First-principles data

At the DFT-PBE level, the (010) surface of W4Mo (space group Fmmm) (6.7 Å film) shows a mean NN distance of 2.692 Å, a slab thickness between the outermost nuclei of 4.354 Å and a shortest nearest-neighbor distance of 2.682 Å.
At the DFT-PBE level, Ge-I shows an average volume per atom of 24.0 Å³/atom. In experiments on it, the volume is 22.63 Å³/atom (diffraction).
According to RPBE, NbMoN2 (space group Pmm2) has a DOS within ~0.4 eV of EF of 0.399 states/eV per atom.
According to PET-OMat-S (machine-learned potential), a Mn atom occupying a Ti lattice site in ZrTi2N3 (space group P-3m1) (1 out of 8) has a substitution energy E_sub of 3.26 eV.
At the DFT-PBE level, KTaO3 (space group Pm-3m) shows an average volume per atom of 13.0 Å³/atom. In experiments on it, the volume is 12.69 Å³/atom (298 K, diffraction).
At the DFT (LDA) level, Ba4Zn3CdO4Se4 (space group Pm) (remark: doubtful: it includes the strain energy of another functional's geometry) shows a formation enthalpy of -1.72 eV atom⁻¹.
At the PET-OMat-S (machine-learned potential) level, TaNbC2 (space group C2/m) shows a formation enthalpy of -0.59 eV atom⁻¹.
According to DFT-PBEsol, the (10-10) surface of WN (space group P63/mmc) (9.8 Å slab) has a mean NN distance of 2.123 Å, a slab thickness between the outermost nuclei of 8.598 Å and a shortest nearest-neighbor distance of 2.100 Å.
At the DFT-PBEsol level, a N atom occupying an O lattice site (site 3 of 6) in Mg3InGaO6 (space group R3m) (1 out of 18) shows a lattice constant a of 3.337 Å, a length of lattice vector c of 40.70 Å, an average distance from the dopant site to its 4 nearest neighbors of 2.033 Å and a ΔV/V (per-atom volumes) of 0.896 %.
According to HSE06@PBE, the (0 0 1) surface of rutile HfO2 (space group P42/mnm) (14.6 Å slab) has a calculated band-gap energy of 5.17 eV. Experiment gives bulk HfO2 (monoclinic, P21/c) a band gap of 5.7 eV.
At the PBE+D3(BJ) level, ScBiSb2Te6 (space group Pm) shows an average distance between Bi and its 6 nearest neighbours of 3.159 Å and an average distance between Sc and its 6 nearest neighbours of 2.938 Å.
At the SevenNet-l3i5 (machine-learned potential) level, a neutral In-on-Ge antisite defect in In2Ge2O7 (space group Fd-3m) (44-atom simulation cell, with respect to the elemental phases) shows a ΔEf of 2.02 eV.
At the PET-OMat-S (machine-learned potential) level, GeSi5 (space group I-4m2) shows a formation enthalpy of 0.01 eV atom⁻¹.
According to DFT (LDA), the (1 1 0) surface of SnSSe (space group Imma) (8.0 Å slab) has an E_vac − E_VBM of 5.80 eV.
According to rev-vdW-DF2, the (1 0 1) surface of tetragonal InTe (11.0 Å slab) has an E_vac − E_VBM of 4.75 eV.
At the DFT-PBE level, GeSiO4 (space group P-421m) (remark: doubtful: it includes the strain energy of another functional's geometry) shows a formation enthalpy of -1.94 eV atom⁻¹.